DFT results

Compound; Space group; System; Theory; Remark; Theoretical band gap [eV]; measured
Ru4FeMnTi2; I4/mmm; -; DFT-PBEsol; -; 0.00; -
Ga3NP2; Imm2; +1.6% (001) biaxial strain, out-of-plane dimension fixed; B1WC; -; 1.12; -
CaMg5P4; P-3m1; +2.4% biaxial strain in the (0001) plane; hybrid DFT (HSE06); -; 1.71; -
AlScPAs; P3m1; -; DFT-PBEsol; -; 1.36; -
VPb2O4; I4/mmm; -; TPSS; -; 0.00; -
8H-ZnS; P63mc; -2.4% biaxial strain in the (10-10) plane; HISS; -; 4.00; unstrained ZnS (8H, P63mc): band gap = 3.83 eV
NaCN; Cc; -; GW (G0W0 from r2SCAN); -; 9.12; -
elemental tantalum; Im-3m; [111] axis strained uniaxially by -1.2%; DFT (r2SCAN); -; 0.00; unstrained Ta (Im-3m): band gap = 0 eV (a metal, no gap)
tantalum dioxide fluoride; Imma; -; AM05; -; 2.59; TaO2F (perovskite-type with empty A site, Pm-3m): band gap = 4.1 eV (powder, diffuse reflectance)
Ru2LaSiAs; I4mm; at 6 GPa; hybrid DFT (HSE06); -; 0.00; -
Pb2FeNaO6; R3; -; optPBE-vdW; -; 0.00; -
PtSnTiS6; P3m1; under +3.6% shear between [1-100] and [11-20]; HSE06+D3(BJ); -; 0.73; -
potassium trichloride; R-3m; -; DFT-PBEsol; -; 2.53; -
ZnCdZrSc; P4mm; -; r2SCAN+D3(BJ); -; 0.00; -
CoScH6; R-3m; -; BLYP; -; 0.66; -
AlZn3Sc2; Cm; -; SG4; -; 0.00; -
Ca3BeO4; I-42m; -; hybrid DFT (HSE06); -; 5.11; -
PtV2; Fmmm; fixed V2Ni cell; HISS; -; 0.00; -
Pb2GeSn; Pmm2; -; hybrid DFT (HSE06); -; 0.00; -
Al2CuSrSi; C2; -; DFT (r2SCAN); -; 0.00; -
Mg2BrI3; Pm; -; r2SCAN+D3(BJ)-ATM; -; 4.21; -
AlB4N5; Imm2; +1% (001) biaxial strain; HSEsol; -; 4.48; -
NiAuSb; F-43m; -; DFT-PBEsol; -; 0.00; -
ZnRh3; P63/mmc; -; hybrid DFT (HSE06); -; 0.00; -
In3Zr; I4/mmm; +2.4% (001) biaxial strain, out-of-plane dimension fixed; hybrid DFT (HSE06); -; 0.00; -
ordered BaSe0.25Te0.75; Pmmm; -; HISS+SOC; -; 2.31; -
C2Br4S2; P21/c; on the lattice of C2Cl4S2; ωB97X; -; 8.50; -
ordered PbS0.25Se0.5Te0.25; Cmmm; -; WC; doubtful: the gap is so narrow that the bands may be crossed or inverted; 0.08; -
Na3TeF; Pm-3m; at 6 GPa; B1WC; -; 3.97; -
Mg7Se2Te5; R3m; under +1.8% shear between [11-20] and [0001]; DFT (LDA); -; 1.67; -
Ni6Rh3Sc2Y; C2/m; -; HSE12; doubtful: it relaxed to a cell whose proportions differ from the given one's by over 8%; 0.00; -
ZnCd5TeS3Se2; Cm; -; mBEEF; -; 0.84; -